## KAuH3 in I4/mmm, Ca at the K position, sublattice concentration 1/8
HSE06 results
calculated widest gap near the Fermi level: 1.634 eV
calculated gap between filled and empty levels: 0.000 eV

## ceria (CeO2) in Fm-3m, Hf at the Ce position, sublattice concentration 1/8
RS-DDH results
calculated widest gap near the Fermi level: 3.410 eV
calculated gap between filled and empty levels: 3.410 eV
experiment: undoped CeO2 (fluorite, Fm-3m): band gap = 3.2 eV (single crystal, UV-visible absorption)

## 24R-SiC in R3m, W substituting for Si (site 4 of 8), 4.17% W
r2SCAN results
calculated widest gap near the Fermi level: 1.127 eV
calculated gap between filled and empty levels: 0.000 eV
experiment: undoped SiC (24R, R3m): band gap = 2.73 eV (indirect, exciton energy gap (exciton binding energy not added), low temperature, optical absorption and luminescence)

## rhombohedral bismuth ferrite in R3c, Pd at the Fe position, sublattice concentration 1/6
DD-RSH-CAM results
remark: doubtful
calculated widest gap near the Fermi level: 1.688 eV

## Sn5Ge5Si2 in P3m1, C substituting for Ge (site 1 of 5), 1 in 15
CAM-B3LYP results
remark: doubtful
calculated widest gap near the Fermi level: 1.007 eV
calculated gap between filled and empty levels: 1.007 eV

## K2NaBP2 in C2/m
r²SCAN-L results
calculated widest gap near the Fermi level: 2.001 eV
calculated gap between filled and empty levels: 2.001 eV

## phosphorus (P), 2D slab
PBEsol+D3(BJ) results
calculated widest gap near the Fermi level: 0.861 eV
calculated gap between filled and empty levels: 0.861 eV

## ordered Cd0.8Zn0.2Te in I-4, Sb at the Te position (next to 3 Cd and 1 Zn), sublattice concentration 1/15
HSE06 results
calculated widest gap near the Fermi level: 1.395 eV
calculated gap between filled and empty levels: 0.000 eV
experiment: undoped Cd0.8Zn0.2Te (alloy, F-43m): band gap = 1.57 eV (300 K, optical transmission cut-on)

## fergusonite YNbO4 in C2/c, Bi substituting for Nb, 1 in 4
DD-RSH-CAM results
calculated widest gap near the Fermi level: 4.677 eV
calculated gap between filled and empty levels: 4.677 eV
experiment: undoped YNbO4 (C2/c): optical gap = 4.3 eV (luminescence excitation spectrum)

## Cd3SSe2 in P6_3mc, neutral Cd vacancy (next to 4 Se), supercell of 48 atoms
r²SCAN+D3(BJ)-ATM results
calculated widest gap near the Fermi level: 1.190 eV
calculated gap between filled and empty levels: 0.000 eV

## BaCu3O4 in Cmmm, As at the Cu position (site 2 of 2), sublattice concentration 1/12
PBE0-1/3 results
remark: doubtful: the moment doesn't fit the electron count, so bands are partly filled on this k-mesh
calculated widest gap near the Fermi level: 2.793 eV
calculated gap between filled and empty levels: 0.000 eV
net spin moment of the cell: 3.5 μB
largest spin moment on one atom: 0.703 μB

## BaLa2ZnS5 in I4/mcm
PBEsol results
calculated widest gap near the Fermi level: 1.303 eV
calculated gap between filled and empty levels: 1.303 eV

## Pb3Zr2TiO9 in Cm
PBEsol results
calculated widest gap near the Fermi level: 2.641 eV
calculated gap between filled and empty levels: 2.641 eV

## Cs2KRhCl6 in Fm-3m, Tl at the K position, sublattice concentration 1/4
HSE06 results
calculated widest gap near the Fermi level: 3.339 eV
calculated gap between filled and empty levels: 3.339 eV

## Mg3Zn4S7 in Cm, neutral F interstitial, supercell of 42 atoms
HSE06 results
calculated widest gap near the Fermi level: 3.749 eV
calculated gap between filled and empty levels: 0.000 eV

## ordered Ge0.125Si0.875 in Pmn2_1
B1WC results
calculated widest gap near the Fermi level: 1.236 eV
calculated gap between filled and empty levels: 1.236 eV

## AgC2N2H4S in P-1, neutral Ag vacancy, supercell of 60 atoms
MGGAC results
calculated widest gap near the Fermi level: 3.785 eV
calculated gap between filled and empty levels: 0.000 eV

## In2Al2P3As in Cmm2, Fe at the Al position, sublattice concentration 1/8
r²SCANh results
calculated widest gap near the Fermi level: 1.292 eV
calculated gap between filled and empty levels: 1.292 eV
net spin moment of the cell: 5 μB
largest spin moment on one atom: 3.750 μB

## Ba3GeO5 in P-43m, In at the Ge position, sublattice concentration 1/4
HSE06 results
remark: doubtful: the run may have ended in a false, metastable or unconverged electronic or spin state
calculated widest gap near the Fermi level: 3.535 eV

## Y2C3N6 in R-3c, Sr substituting for Y, 1 in 8
HSE06 results
remark: doubtful: the cell isn't fully relaxed
calculated widest gap near the Fermi level: 4.691 eV
calculated gap between filled and empty levels: 0.296 eV
net spin moment of the cell: 1 μB
largest spin moment on one atom: 0.090 μB

## InGa3Al2P6 in C2, neutral P self-interstitial, supercell of 36 atoms
DD-PBE0 results
remark: doubtful
calculated widest gap near the Fermi level: 0.632 eV

## Ga5Al2N7 in Imm2, O at the N position (site 2 of 4), x_O = 7.14%
HSE06 results
calculated widest gap near the Fermi level: 2.805 eV
calculated gap between filled and empty levels: 0.000 eV

## Ca2Ga2O5 in Ima2, Cd substituting for Ga (4-fold site), 12.5% Cd
mTASK results
remark: doubtful: the moment doesn't fit the electron count, so bands are partly filled on this k-mesh
calculated widest gap near the Fermi level: 4.071 eV
calculated gap between filled and empty levels: 0.000 eV

## Ba2ZnAs2 in C2/c, Ga at the Zn position, sublattice concentration 1/6
HSE06 results
remark: doubtful: the k-mesh, or the interpolation on it, may be too coarse
calculated widest gap near the Fermi level: 1.108 eV

## KGaCr2O8 in C2/m
DD-r²SCANH results
calculated widest gap near the Fermi level: 5.194 eV
calculated gap between filled and empty levels: 5.194 eV

## m-zirconia, Cd at the Zr position, sublattice concentration 1/8
mBEEF results
calculated widest gap near the Fermi level: 3.737 eV
calculated gap between filled and empty levels: 0.126 eV
experiment: undoped ZrO2 (P21/c): band gap = 5.3 eV

## ScCuZrSe4 in Imma, Sr at the Sc position, sublattice concentration 1/4
HSE06 results
calculated widest gap near the Fermi level: 0.600 eV
calculated gap between filled and empty levels: 0.000 eV

## RbAg3Br6 in P1, neutral Br vacancy (site 1 of 6), supercell of 30 atoms
HSE06 results
calculated widest gap near the Fermi level: 2.374 eV
calculated gap between filled and empty levels: 0.377 eV
net spin moment of the cell: 1 μB
largest spin moment on one atom: 0.238 μB

## Ca2MgO3 in P-3m1, S at the O position (next to 3 Ca and 3 Mg), sublattice concentration 1/12
evGW0@PBEsol results
calculated widest gap near the Fermi level: 5.836 eV
calculated gap between filled and empty levels: 5.836 eV

## RhAsP in P1, neutral Rh-on-P antisite (site 2 of 2), 36-atom cell
HSE06 results
calculated widest gap near the Fermi level: 0.677 eV
calculated gap between filled and empty levels: 0.677 eV

## Ga3AlSiO8 in Cm, S at the O position (site 2 of 8), sublattice concentration 1/16
r²SCAN+D3(BJ) results
calculated widest gap near the Fermi level: 3.088 eV
calculated gap between filled and empty levels: 3.088 eV

## Ti4AlN3 in P6_3/mmc, In at the Al position, x_In = 12.5%
LC-ωPBE results
remark: doubtful
calculated widest gap near the Fermi level: 2.133 eV
calculated gap between filled and empty levels: 2.133 eV
experiment: undoped Ti4AlN3 (P63/mmc): band gap = 0 eV (a metal, no gap)